Calculated properties

monoclinic PdSeO4 (C2/c), uniaxial [100] strain of +2.4% / DFT-LDA / calculated lowest direct bandgap: 1.436 eV
rhombohedral NaSbSe2 (R3m) / r²SCAN-L / calculated lowest direct bandgap: 1.074 eV [lab value: NaSbSe2 (Fm-3m): band gap = 1.3 eV (298 K, approximate)]
rhombohedral Li4CaP2 (R-3m) / r²SCANh / calculated lowest direct bandgap: 2.978 eV
r-BN, at 1 GPa / MN12-SX / calculated lowest direct bandgap: 6.317 eV [lab value: BN (hexagonal (h-BN), P63/mmc): smallest direct gap = 6.45 eV (film, doped, 300 K, photocurrent excitation spectroscopy)]
tetragonal NaHS (I4/m) / evGW0@r²SCAN / calculated lowest direct bandgap: 5.375 eV
Au3TaSe2Te2 (Cmm2) / HSE / calculated lowest direct bandgap: 2.079 eV
rhombohedral ScAlN2 (R-3m), at 4 GPa / TASK / calculated lowest direct bandgap: 3.437 eV
Ba4Zr3PbO12 (Im-3m) / HSE / calculated lowest direct bandgap: 4.043 eV